At the RPBE level, the (010) surface of alpha-PbF2 [Pnma] (3.9 Å film) shows an ionization energy of 6.7 eV.
At the DFT-PBEsol level, KO₃Cl phase II (112̄0) (film thickness 8.6 Å) shows an ionization energy of 6.4 eV.
According to DFT (LDA), a 2D sheet of α-germanium selenide (4 ML) has an ionization energy of 4.9 eV. Measurements on GeSe (orthorhombic (GeS-type, Pnma)) find an ionisation energy of 5.47 eV (photoemission).
According to PBE0@PBE, SnSiO₄ (100) [Pmn2₁] (film thickness 4.4 Å) has an ionization energy of 8.5 eV.